With LDA, we obtain for SrMnSi2 (I4/mmm) a calculated band gap of 0.00 eV.
Calculations on MgCd2ZnO4 (Pm) (+3% uniaxial strain along [001]) with GGA-PBEsol yield a CBM effective mass of 0.14 m_0.
With GGA-PBE, we obtain for LuCdSn (F-43m) a calculated band gap of 0.00 eV.
Calculations on ordered Hf0.5Ti0.5WO4 (Cmm2) (+1.5% biaxial strain parallel to (001), zero out-of-plane strain) with GGA-PBE yield an electronic density of states near the Fermi level (within about 0.4 eV) of 0.442 states/eV per atom, a strain energy of 7.746 meV atom⁻¹ and a mean in-plane stress σ∥ (positive = tensile) of 7.368 GPa.
Calculations on L10 MnPd (P4/mmm) with GGA-PBEsol (remark: not the ground state) yield a mass density of 9.247 g/cm^3, an average nearest-neighbor distance ⟨dNN⟩ of 2.673 angstrom, a lattice parameter a of 2.926 angstrom, a unit-cell parameter c of 3.384 angstrom and a mean bond length between the Mn site and its 12 nearest neighbours of 2.757 angstrom. Measurements on MnPd (P4/mmm) find a = 2.877, c = 3.585 Å (diffraction).
With GGA-PBE, we obtain for La2TiGaO6 (P4/mmm) a net magnetic moment μ of 0.05 Bohr magnetons per atom.
With GGA-PBE, we obtain for ordered SnS1.5Se0.5 (Ima2) a lattice parameter a of 7.606 angstrom, a unit cell dimension b of 10.64 angstrom, a unit-cell parameter c of 7.478 angstrom, a mass density of 4.528 g/cm^3, an average nearest-neighbor distance ⟨dNN⟩ of 2.621 angstrom and a minimum first-shell distance around Sn of 2.599 angstrom.
With PBE0@PBE, we obtain for rock-salt NaF (Fm-3m) (-1% biaxial strain in the (111) plane) a calculated direct band gap of 9.086 eV. Experimentally, unstrained NaF (Fm-3m) has a band gap of 11.5 eV (approximate value).
With PET-OMat-S (machine-learned potential), we obtain for ordered In0.25Ga0.25Al0.5N (P-42m) ([001] axis strained uniaxially by +0.8%) a strain energy of 0.410 meV atom⁻¹ and a uniaxial stress (tension positive) of 1.323 GPa.
Calculations on LiCo5O8 (Pmna) with r²SCAN yield a net magnetic moment μ of 0.00 Bohr magnetons per atom.
With GGA-PBEsol, we obtain for Cs2CdSnBr5Cl (Amm2) a volume of 34.9 Å3/atom.
With GGA-PBEsol, we obtain for ordered HgS0.75Se0.25 (P3m1) (cell parameters taken from Cd4S3Se) a K0 of 65 GPa.
Calculations on SiC (P3m1) with LDA yield a volume of 10.2 Å3/atom. As measured, SiC (R3m) has a volume of 10.33 Å³/atom (diffraction).
With GGA-PBE, we obtain for ordered K0.5Li0.5TaO3 (R3) a CBM effective mass of 0.66 m_0.
With WC, we obtain for ordered InSb0.5As0.5 (P-4m2) ([001] axis strained uniaxially by +3%) a strain energy of 3.698 meV atom⁻¹ and a uniaxial stress (tension positive) of 1.285 GPa.
Calculations on Os2FeSn (Fm-3m) with PET-OMat-S (machine-learned potential) yield a lowest optical-branch frequency at the BZ center (negative for an imaginary mode) of 123.7 1/cm.